Computed values

* PdCoLa2Ge4Si2 [P4mm], SL with (m, n) = (2, 2): PBEsol volume 18.3 Å³/atom
* NbPt3 [I4/mmm]: r2SCAN volume 15.6 Å³/atom; vs lab value: NbPt3 (P21/m): volume = 15.35 Å³/atom (diffraction)
* CoVGe2 [P4/nmm]: PET-OMat-S (machine-learned potential) volume 13.7 Å³/atom
* Ir2NbTiSiGe [P3m1], SL with (m, n) = (1, 1): PBEsol volume 14.7 Å³/atom
* HfTe2 [P63mc]: PBEsol volume 29.3 Å³/atom
* wurtzite-derived Mg2SbN3: PBEsol volume 13.6 Å³/atom
* Al2InScSb4 [P3m1], SL with (m, n) = (1, 1): r2SCAN volume 29.0 Å³/atom
* ZnHg3Se2Te2 [P3m1]: WC volume 30.1 Å³/atom
* SrBaC4 [C2/m], SL with (m, n) = (2, 2): rMS-RPBEl volume 22.3 Å³/atom
* zinc-blende CdSe: PBEsol volume 28.2 Å³/atom; vs lab value: CdSe (P63mc): volume = 28.05 Å³/atom (diffraction)
* rutile-type ZrO2 [P42/mnm]: SevenNet-0+D3(BJ) (machine-learned potential) volume 13.1 Å³/atom; vs lab value: ZrO2 (P21/c): volume = 11.72 Å³/atom (diffraction)
* RuC2 [Pmmn]: r2SCAN volume 9.5 Å³/atom
* Ba4PbP [P4/mmm]: PET-OMat-S (machine-learned potential) volume 44.6 Å³/atom
* TiNbPt2Si2 [Pmc21], 1 + 1 superlattice: r2SCAN volume 15.0 Å³/atom
* ZnMgO2 [P4/nmm], SL with (m, n) = (2, 2): HSE06 volume 9.6 Å³/atom
* Ni2YB2C [I4/mmm]: HSE06 volume 10.6 Å³/atom